DFT results

## NiCu in P-6m2, (11-20) surface, 8.6 Å film
GGA-PBEsol results
surface energy per unit area: 2.38 J m⁻²

## orthorhombic PtNiGe2 (100) in No. 31, 7.2 Å thin film
GGA-PBEsol results
surface energy per unit area: 1.52 J m⁻²

## Mg2Sn2As3 in R3m, (11-20) surface, 10.1 Å film
SevenNet-l3i5 (machine-learned potential) results
surface energy per unit area: 0.30 J m⁻²

## monoclinic ordered Mg0.25Zn0.75O (010) in No. 8, 6.5 Å thin film
PET-MAD-S 1.6 (machine-learned potential) results
surface energy per unit area: 1.25 J m⁻²

## orthorhombic TiTaNbC3 (010) in No. 44, 6.6 Å thin film
r²SCAN results
remark: doubtful: it includes the strain energy of another functional's geometry
surface energy per unit area: 1.59 J m⁻²

## orthorhombic ordered PtGe0.5Si0.5 (100) in No. 31, 5.5 Å thin film
PET-OMAD-S (machine-learned potential) results
surface energy per unit area: 1.51 J m⁻²

## orthorhombic PtPd2Ni3Si3 (010) in No. 38, 5.3 Å thin film
PET-OMAD-S (machine-learned potential) results
surface energy per unit area: 1.96 J m⁻²

## B3 magnesium selenide (110), 8.4 Å thin film
rSCAN results
remark: doubtful: it includes the strain energy of another functional's geometry
surface energy per unit area: 0.52 J m⁻²

## cubic palladium diselenide (001), 6.2 Å thin film
SevenNet-l3i5 (machine-learned potential) results
surface energy per unit area: 0.03 J m⁻²

## hcp Al in P63/mmc, (10-10) surface, 7.4 Å film
r²SCAN results
surface energy per unit area: 0.87 J m⁻²
experiment: Al (fcc, Fm-3m): mean surface energy = 1.14 J/m²

## cubic Li2AgAl (110) in No. 216, 4.4 Å thin film
PBE+D4 results
remark: doubtful: it includes the strain energy of another functional's geometry
surface energy per unit area: 0.99 J m⁻²

## monoclinic In3Al2P4Sb (010) in No. 8, 4.1 Å thin film
GGA-PBEsol results
surface energy per unit area: 0.56 J m⁻²

## bcc Fe in Im-3m, (111) surface, 5.7 Å film
GGA-PBE results
surface energy per unit area: 2.78 J m⁻²
experiment: Fe (Im-3m): mean surface energy = 2.475 J/m² (extrapolated to 0 K, from the liquid's surface tension)

## 6H-zinc sulfide (10-10) in No. 186, 7.7 Å thin film
DFT-LDA results
remark: doubtful: it includes the strain energy of another functional's geometry
surface energy per unit area: 1.00 J m⁻²

## MgCuSn in F-43m, (110) surface, 6.5 Å film
GGA-PBEsol results
surface energy per unit area: 1.02 J m⁻²

## Cu2NiSn in Cmcm, (001) surface, 8.7 Å film
BLYP results
remark: doubtful: it includes the strain energy of another functional's geometry
surface energy per unit area: 0.64 J m⁻²

## hexagonal titanium arsenide (TiAs) in No. 194, (11-20) face, 9.1 Å thin film
SevenNet-0 (machine-learned potential) results
surface energy per unit area: 1.16 J m⁻²

## VReB4 in P-6m2, (11-20) surface, 7.1 Å film
GGA-PBEsol results
surface energy per unit area: 3.66 J m⁻²

## α-quartz-type beryllium fluoride (0001), 7.0 Å thin film
SevenNet-l3i5+D3(BJ) (machine-learned potential) results
surface energy per unit area: 0.96 J m⁻²

## trigonal lanthanum yttrium oxide (LaYO3) in No. 156, (11-20) face, 7.6 Å thin film
GGA-PBEsol results
remark: doubtful: it includes the strain energy of another functional's geometry
surface energy per unit area: 1.12 J m⁻²

## Ta2Nb2C3 in R3m, (11-20) surface, 4.7 Å film
r²SCAN results
remark: doubtful: it includes the strain energy of another functional's geometry
surface energy per unit area: 3.36 J m⁻²

## orthorhombic RhPbBi (010) in No. 46, 13.4 Å thin film
GGA-PBEsol results
surface energy per unit area: 0.57 J m⁻²

## InGaSTe in Pmn21, (100) surface, 4.1 Å film
DFT-LDA results
surface energy per unit area: 0.27 J m⁻²

## orthorhombic ordered HgS0.2Te0.8 (100) in No. 44, 4.5 Å thin film
PBE+D3 results
remark: doubtful: it includes the strain energy of another functional's geometry
surface energy per unit area: 0.30 J m⁻²

## trigonal ordered Mg0.5Zn0.5Te (11-20) in No. 156, 8.8 Å thin film
GGA-PBEsol results
surface energy per unit area: 0.29 J m⁻²

## orthorhombic ordered PbTe0.5Se0.5 (110) in No. 26, 16.1 Å thin film
DFT-LDA results
remark: doubtful: it includes the strain energy of another functional's geometry
surface energy per unit area: 0.21 J m⁻²

## orthorhombic ordered Zr0.5Ti0.5Si (010) in No. 26, 15.5 Å thin film
PET-MAD-S 1.6 (machine-learned potential) results
surface energy per unit area: 2.37 J m⁻²

## orthorhombic Ta3V2C5 (001) in No. 71, 7.7 Å thin film
GGA-PBEsol results
surface energy per unit area: 3.83 J m⁻²

## BaSrTiSnO6 in I-4, (100) surface, 8.5 Å film
GGA-PBEsol results
surface energy per unit area: 1.14 J m⁻²

## Cd3Zn2S5 in Cm, (010) surface, 8.1 Å film
GGA-PBEsol results
remark: doubtful: it includes the strain energy of another functional's geometry
surface energy per unit area: 0.51 J m⁻²

## hexagonal zinc selenide (10-10), 10.5 Å thin film
PET-OMAD-S (machine-learned potential) results
surface energy per unit area: 0.35 J m⁻²
experiment: ZnSe (F-43m): surface energy = 0.6 J/m² ((110) face, fracture energy, fracture experiments)

## Si2CGe in R3m, (11-20) surface, 8.5 Å film
PBE+D3(BJ) results
remark: doubtful: it includes the strain energy of another functional's geometry
surface energy per unit area: 0.64 J m⁻²